{"formula": "fcc palladium", "experiment": "bulk modulus = 181 GPa", "xc": "GGA-PBEsol", "bulk modulus [GPa]": 207}
{"formula": "Pt (platinum)", "sg": "Fm3̄m", "experiment": "volume = 15.08 Å³/atom (diffraction)", "xc": "GGA-PBEsol", "volume per atom [Å³/atom]": 15}
{"formula": "Br3 Cd1 Cl3 Cs2 Pb1", "sg": "Cmmm", "xc": "GGA-PBEsol", "remark": "doubtful: it includes the strain energy of another functional's geometry", "E_f [eV per atom]": -1.4}
{"formula": "(111)-oriented bcc tungsten surface", "case": "4.6 Å film", "experiment": "work function = 4.43 eV (single crystal, (111) face, from emission characteristics)", "xc": "GGA-PBE", "vacuum work function [eV]": 4.0}
{"formula": "(001)-oriented Ag1 Zr2 surface", "sg": "I4/mmm", "case": "18.2 Å film", "xc": "GGA-PBE", "specific surface energy [J m-2]": 2.3}
{"formula": "RhCo", "sg": "P-6m2", "xc": "GGA-PBE", "average DOS within approximately ±0.2 eV of the Fermi level [states/eV per atom]": 1.102, "Fermi-surface average of vF [10⁵ m/s]": 3.599, "spin polarization near EF [%]": -13.01, "max. atomic spin moment ms [Bohr magnetons]": 1.890}
{"formula": "Hg3 S1 Se3 Te2 Zn3", "sg": "P31m", "xc": "GGA-PBE", "E_f [eV per atom]": -0.4}
{"formula": "Al2 Ga1 In1 O6", "sg": "R3", "xc": "r2SCAN+D4", "E_f [eV per atom]": -2.6}
{"formula": "(010)-oriented ordered Ga₀.₅Al₀.₅P surface", "sg": "Pmc2₁", "case": "13.3 Å film", "xc": "PET-OMat-S (machine-learned potential)", "specific surface energy [J m-2]": 0.8}
{"formula": "As2 Ga3 Sb1", "sg": "Imm2", "xc": "r²SCAN", "volume per atom [Å³/atom]": 25}
{"formula": "(100)-oriented monoclinic tungsten diphosphide surface", "case": "7.4 Å film", "xc": "GGA-PBE", "vacuum work function [eV]": 4.7}
{"formula": "OsSi (osmium monosilicide)", "sg": "R3", "case": "neutral Si-on-Os antisite (13-fold site), under +1% of biaxial strain in the (111) plane, 32-atom cell, Si-rich", "xc": "GGA-PBEsol", "E_f [eV]": 1.4}
{"formula": "Al3 As2 P1", "sg": "Cc", "xc": "HSE06@PBE", "calculated minimum direct energy gap [eV]": 2.359}
{"formula": "Se8 Sn3 Zr1", "sg": "P3̄m1", "xc": "PBE+D3(BJ)", "volume per atom [Å³/atom]": 25}
{"formula": "rhombohedral antimony selenide", "experiment": "Sb2Se3 (Pnma): volume = 26.92 Å³/atom (diffraction)", "xc": "PBE+D3", "volume per atom [Å³/atom]": 27}
{"formula": "(112̄0)-oriented C1 N2 Ti2 V1 surface", "sg": "P3m1", "case": "8.9 Å film", "xc": "GGA-PBEsol", "average nearest-neighbor distance ⟨dNN⟩ [Å]": 1.992, "film thickness measured between the outermost atomic centers [Å]": 7.487, "min. internuclear distance [Å]": 1.888}